DFT results

HfPtPd2 (P4/mmm, tetragonal) was studied in r2SCAN (remark: without LO-TO splitting), where its highest Γ-point phonon frequency equals 200 cm^-1.
Ni2CuPb (I4/mmm, tetragonal) was studied in vdW-DF3-opt2 (remark: without LO-TO splitting), where its highest Γ-point phonon frequency equals 211 cm^-1.
Within HSE06, CdZn3S2Se2 (R3m, rhombohedral) (remark: without LO-TO splitting) is found to have a highest Γ-point phonon frequency of 320 cm^-1.
Within PET-MAD-S 1.6+D3(BJ) (machine-learned potential), β-V2O5 (P21/m, monoclinic) (remark: without LO-TO splitting) is found to have a highest Γ-point phonon frequency of 1057 cm^-1. Experiment gives it a highest zone-centre phonon of 1017 cm⁻¹ (powder, Raman spectroscopy).
Within r2SCAN, Al3In3P4As2 (P3m1, trigonal) (remark: without LO-TO splitting) is found to have a highest Γ-point phonon frequency of 451 cm^-1.
Within PBEsol, Ag2PbSe2Te (Cmc21, orthorhombic) (remark: without LO-TO splitting) is found to have a highest Γ-point phonon frequency of 184 cm^-1.
CaPtSiGe2 (I4mm, tetragonal) was studied in r2SCAN (remark: without LO-TO splitting), where its highest Γ-point phonon frequency equals 377 cm^-1.
Pd3TeS3Se2 (Cm, monoclinic) (at the lattice parameters of Pt3TeS3Se2) was studied in rVV10 (remark: without LO-TO splitting), where its highest Γ-point phonon frequency equals 254 cm^-1.
MgZrF6 (Fm-3m) was studied in PBEsol (remark: without LO-TO splitting), where its highest Γ-point phonon frequency equals 646 cm^-1.
SrGaP (P3m1) was studied in PET-OMAD-S (machine-learned potential) (remark: without LO-TO splitting), where its highest Γ-point phonon frequency equals 253 cm^-1.
Ga3Al2P3As2 (R3m) was studied in PET-OMAD-S (machine-learned potential) (remark: without LO-TO splitting), where its highest Γ-point phonon frequency equals 439 cm^-1.
CsCl-type AuMg (+1.5% equibiaxial strain in (001)) was studied in PBEsol (remark: without LO-TO splitting), where its highest Γ-point phonon frequency equals 203 cm^-1.
Within r2SCAN, CaNiC (P42/mmc, tetragonal) (at the lattice parameters of CaNiN) (remark: without LO-TO splitting) is found to have a highest Γ-point phonon frequency of 917 cm^-1.
Sn3NO4F3 (R3, rhombohedral) (pressure: 5 GPa) was studied in HISS (remark: without LO-TO splitting), where its highest Γ-point phonon frequency equals 1506 cm^-1.
CsK2Bi (Fm-3m, cubic) was studied in PET-OMAD-S (machine-learned potential) (remark: without LO-TO splitting), where its highest Γ-point phonon frequency equals 104 cm^-1.
Sb4AlNAs4 (I-4, tetragonal) (under uniaxial strain of -0.5% in the [110] direction) was studied in PBEsol (remark: without LO-TO splitting), where its highest Γ-point phonon frequency equals 382 cm^-1.
Within HSE06, ScRhNiCd (F-43m, cubic) (remark: without LO-TO splitting) is found to have a highest Γ-point phonon frequency of 222 cm^-1.
KTlO2 (P63/mmc, hexagonal) (at the lattice parameters of KInO2) was studied in r2SCAN (remark: without LO-TO splitting), where its highest Γ-point phonon frequency equals 493 cm^-1.
La2SeF2Cl2 (R-3m) (-1.2% uniaxial strain along [1-100]) was studied in PET-MAD-S 1.6+D3(BJ) (machine-learned potential) (remark: without LO-TO splitting), where its highest Γ-point phonon frequency equals 317 cm^-1.
Within PET-OMat-S (machine-learned potential), VGe2 (I4/mmm, tetragonal) (remark: without LO-TO splitting) is found to have a highest Γ-point phonon frequency of 225 cm^-1.
Within r2SCAN+rVV10, ZrWS2Te2 (P3m1) (at 4 GPa) (remark: without LO-TO splitting) is found to have a highest Γ-point phonon frequency of 391 cm^-1.
KScGeBr3Cl3 (P1) was studied in PBEsol (remark: without LO-TO splitting), where its highest Γ-point phonon frequency equals 295 cm^-1.
Within r2SCAN, CdPd2Cu (Fm-3m, cubic) (at the lattice parameters of ZnPd2Cu) (remark: without LO-TO splitting) is found to have a highest Γ-point phonon frequency of 243 cm^-1.
In2GaAl2P5 (I-4m2, tetragonal) was studied in r2SCAN (remark: without LO-TO splitting), where its highest Γ-point phonon frequency equals 442 cm^-1.